First-principles data

triclinic ordered Sr0.25Ca1.75Ni (P1) / r2SCAN meta-GGA / lattice constant a: 7.255 Å / lattice constant b: 7.257 Å / lattice constant c: 7.817 Å / density: 2.790 g/cm³ / mean distance to the nearest neighbour: 2.719 Å / shortest distance from Ni to its first shell of neighbours: 2.317 Å
NbOBrI2 (C2/m), at 1 GPa / HSE06+D3 / lattice constant a: 13.94 Å / lattice constant b: 3.819 Å / lattice constant c: 12.06 Å / density: 5.180 g/cm³ / mean distance to the nearest neighbour: 2.355 Å / shortest distance from Nb to its first shell of neighbours: 1.914 Å
Ca2Pt2In (C2/c), +0.5% biaxial strain in the (100) plane / r2SCAN meta-GGA / lattice constant a: 10.06 Å / lattice constant b: 5.714 Å / lattice constant c: 8.186 Å / density: 8.542 g/cm³ / mean distance to the nearest neighbour: 2.809 Å / shortest distance from Ca to its first shell of neighbours: 3.037 Å; vs expt.: Ca2Pt2In (C2/c): a = 10.043, b = 5.689, c = 8.131 Å (X-ray powder and single-crystal diffraction, on the paper's own axes)
rhombohedral Nb3Mo2Cu2 (R3m), under 4.5 GPa / r2SCAN meta-GGA / lattice constant a: 2.759 Å / lattice constant c: 49.58 Å / density: 9.107 g/cm³ / mean distance to the nearest neighbour: 2.680 Å / shortest distance from Cu to its first shell of neighbours: 2.488 Å / longest distance from Cu to its first shell of neighbours: 2.759 Å
tetragonal Mn2B (I4/mcm) / r2SCAN meta-GGA / lattice constant a: 5.022 Å / lattice constant c: 4.071 Å / density: 7.808 g/cm³ / mean distance to the nearest neighbour: 2.110 Å / shortest distance from B to its first shell of neighbours: 2.036 Å / longest distance from B to its first shell of neighbours: 2.147 Å; vs expt.: a = 5.15, c = 4.21 Å (CuAl2 type (C16)), density = 7.2 g/cm³ (CuAl2 type, directly measured, not X-ray, direct density measurement)
cubic Ca3IrO6 (Fm-3m) / r2SCAN meta-GGA / lattice constant a: 8.148 Å / density: 5.015 g/cm³ / mean distance to the nearest neighbour: 2.128 Å
monoclinic Pb3SeSTe (C2/c) / r2SCAN meta-GGA / lattice constant a: 7.657 Å / lattice constant b: 13.21 Å / lattice constant c: 7.655 Å / density: 7.845 g/cm³ / mean distance to the nearest neighbour: 3.044 Å / β of the conventional cell: 109.9 °
trigonal Nb3CrAl2C2 (P3m1) / DFT (PBEsol) / lattice constant a: 3.039 Å / lattice constant c: 13.48 Å / density: 6.297 g/cm³ / mean distance to the nearest neighbour: 2.265 Å
RbYbSe2 (R-3m) / HSE06 hybrid DFT (remark: doubtful: two programs disagree under PBEsol) / lattice constant a: 4.150 Å / mean distance to the nearest neighbour: 2.986 Å / shortest distance from Se to its first shell of neighbours: 2.840 Å / longest distance from Se to its first shell of neighbours: 2.840 Å; vs expt.: a = 4.137, c = 23.643 Å (single crystal, 200 K, single-crystal X-ray diffraction)
Bi5As4Te (Immm), at 3 GPa / r2SCAN meta-GGA / lattice constant a: 4.107 Å / lattice constant b: 5.993 Å / lattice constant c: 22.03 Å / density: 9.019 g/cm³ / mean distance to the nearest neighbour: 2.915 Å / shortest distance from Te to its first shell of neighbours: 2.996 Å
high-temperature La2WO6, under biaxial strain of -1.5% in the (001) plane / r2SCAN meta-GGA / lattice constant a: 16.33 Å / lattice constant b: 8.755 Å / lattice constant c: 5.609 Å / density: 6.928 g/cm³ / mean distance to the nearest neighbour: 2.017 Å / shortest distance from O to its first shell of neighbours: 1.772 Å; vs expt.: La2WO6 (Pmn21): a = 16.555, b = 8.886, c = 5.521 Å (298 K, diffraction, on the paper's own axes)
tetragonal FeIr8 (I4/mmm) / r2SCAN meta-GGA / lattice constant a: 8.118 Å / lattice constant c: 3.827 Å / density: 20.99 g/cm³ / mean distance to the nearest neighbour: 2.694 Å / shortest distance from Ir to its first shell of neighbours: 2.689 Å / longest distance from Ir to its first shell of neighbours: 2.723 Å
trigonal FeNiSe (P-3m1) / r2SCAN+D3(BJ) / lattice constant a: 3.941 Å / lattice constant c: 6.946 Å / density: 6.880 g/cm³ / mean distance to the nearest neighbour: 2.412 Å
C18H8N4O2 (C2/m), -2% uniaxial strain along [100] / r2SCAN+D3(BJ) / lattice constant a: 10.13 Å / lattice constant b: 15.95 Å / lattice constant c: 3.782 Å / density: 1.700 g/cm³ / mean distance to the nearest neighbour: 1.201 Å / shortest distance from N to its first shell of neighbours: 1.311 Å; vs expt.: C18H8N4O2 (C2/m): a = 10.591, b = 16.035, c = 3.802 Å (296 K, X-ray diffraction, on the paper's own axes)
orthorhombic Co2InAg3Cu4 (Amm2) / r2SCAN meta-GGA / lattice constant a: 4.003 Å / lattice constant b: 4.000 Å / lattice constant c: 17.72 Å / density: 9.486 g/cm³ / mean distance to the nearest neighbour: 2.576 Å
triclinic Ta4Nb7 (P-1), under 3 GPa / r2SCAN meta-GGA / lattice constant a: 2.854 Å / lattice constant b: 7.152 Å / lattice constant c: 9.720 Å / density: 11.68 g/cm³ / mean distance to the nearest neighbour: 2.824 Å / shortest distance from Ta to its first shell of neighbours: 2.828 Å
orthorhombic Al4ZrGeS10 (Amm2), under biaxial strain of +1% in the (100) plane / r2SCAN meta-GGA / lattice constant a: 11.62 Å / lattice constant b: 4.822 Å / lattice constant c: 11.96 Å / density: 2.936 g/cm³ / mean distance to the nearest neighbour: 2.374 Å / shortest distance from Ge to its first shell of neighbours: 2.279 Å
SrBiFeNbO6 (R3), -1.5% biaxial strain in the (0001) plane / r2SCAN meta-GGA / lattice constant a: 5.685 Å / lattice constant c: 13.87 Å / density: 6.947 g/cm³ / mean distance to the nearest neighbour: 2.054 Å / shortest distance from O to its first shell of neighbours: 1.900 Å / longest distance from O to its first shell of neighbours: 2.158 Å
monoclinic Li4Nb4SO7 (Cm), under biaxial strain of +1.5% in the (001) plane / r2SCAN meta-GGA / lattice constant a: 22.76 Å / lattice constant b: 3.005 Å / lattice constant c: 5.092 Å / density: 5.303 g/cm³ / mean distance to the nearest neighbour: 2.110 Å / shortest distance from Nb to its first shell of neighbours: 2.101 Å
monoclinic C3H6N2S (P2_1/c), under 1 GPa / r2SCAN+D3(BJ) / lattice constant a: 5.740 Å / lattice constant b: 14.29 Å / lattice constant c: 10.78 Å / density: 1.629 g/cm³ / mean distance to the nearest neighbour: 1.163 Å / shortest distance from C to its first shell of neighbours: 1.088 Å; vs expt.: C3H6N2S (P21/c): a = 5.898 Å (single crystal, 120 K, single-crystal X-ray diffraction, on the paper's own axes)
InGeSb (Cm) / DFT (PBEsol) / lattice constant a: 6.373 Å / lattice constant b: 5.669 Å / lattice constant c: 8.219 Å / density: 7.113 g/cm³ / mean distance to the nearest neighbour: 2.811 Å / β of the conventional cell: 103.5 °
monoclinic Pb2SiGe2 (Cm), +2% axial strain in the [100] direction / r2SCAN meta-GGA / lattice constant a: 23.12 Å / lattice constant b: 4.221 Å / lattice constant c: 6.176 Å / density: 6.726 g/cm³ / mean distance to the nearest neighbour: 2.552 Å / shortest distance from Ge to its first shell of neighbours: 2.420 Å
orthorhombic Ga4AlAs3Sb2 (Imm2), under 0.5 GPa / HSE06 hybrid DFT / lattice constant a: 4.139 Å / lattice constant b: 4.140 Å / lattice constant c: 29.17 Å / density: 5.143 g/cm³ / mean distance to the nearest neighbour: 2.520 Å / shortest distance from Al to its first shell of neighbours: 2.477 Å
spinel MgV2O4 (Fd-3m) / r2SCAN meta-GGA (remark: not the ground state) / lattice constant a: 8.397 Å / density: 4.266 g/cm³ / mean distance to the nearest neighbour: 1.975 Å; vs expt.: a = 8.411 Å (cubic), density = 4.31 g/cm³ (magnesiocoulsonite, spinel, natural mineral)
tetragonal Sr2Au3AlGe4 (P-4m2) / r2SCAN meta-GGA / lattice constant a: 4.363 Å / lattice constant c: 11.14 Å / density: 8.484 g/cm³ / mean distance to the nearest neighbour: 2.746 Å
monoclinic FeAg2ZnO4 (P2/m), parallel spins / DFT (PBEsol) / lattice constant a: 5.223 Å / lattice constant b: 2.918 Å / lattice constant c: 6.374 Å / density: 7.168 g/cm³ / mean distance to the nearest neighbour: 1.946 Å
triclinic MgBi4O8 (P-1) / HSE06 hybrid DFT / lattice constant a: 6.270 Å / lattice constant b: 6.250 Å / lattice constant c: 6.470 Å / density: 8.284 g/cm³ / mean distance to the nearest neighbour: 2.137 Å
monoclinic FeNi2Se4 (C2/m), 120° magnetic spiral / DFT (PBEsol) / lattice constant a: 11.55 Å / lattice constant b: 3.569 Å / lattice constant c: 6.069 Å / density: 7.432 g/cm³ / mean distance to the nearest neighbour: 2.367 Å
monoclinic ordered SnSe0.6Te0.4 (C2/m), under 1.5 GPa / r2SCAN meta-GGA / lattice constant a: 14.33 Å / lattice constant b: 4.321 Å / lattice constant c: 10.51 Å / density: 6.357 g/cm³ / mean distance to the nearest neighbour: 3.001 Å / mean distance from the Sn site to its 6 nearest neighbours: 3.053 Å
trigonal AgScSe2 (P3m1) / DFT (PBEsol) / lattice constant a: 3.927 Å / lattice constant c: 6.872 Å / density: 5.622 g/cm³ / mean distance to the nearest neighbour: 2.592 Å; vs expt.: AgScSe2 (orthorhombic, AgErSe2 type, P212121): density = 5.33 g/cm³ (X-ray density)
trigonal TaSn2Pt2Se10 (P-3m1), +0.8% axial strain in the [1-100] direction / r2SCAN+D3(BJ) / lattice constant a: 3.739 Å / lattice constant c: 29.27 Å / density: 7.526 g/cm³ / mean distance to the nearest neighbour: 2.605 Å / shortest distance from Sn to its first shell of neighbours: 2.683 Å / longest distance from Sn to its first shell of neighbours: 2.693 Å
monoclinic BaCaGeS4 (P2_1/m), -3% axial strain in the [100] direction / r2SCAN meta-GGA / lattice constant a: 6.454 Å / lattice constant b: 6.797 Å / lattice constant c: 8.491 Å / density: 3.547 g/cm³ / mean distance to the nearest neighbour: 2.411 Å / shortest distance from Ca to its first shell of neighbours: 2.817 Å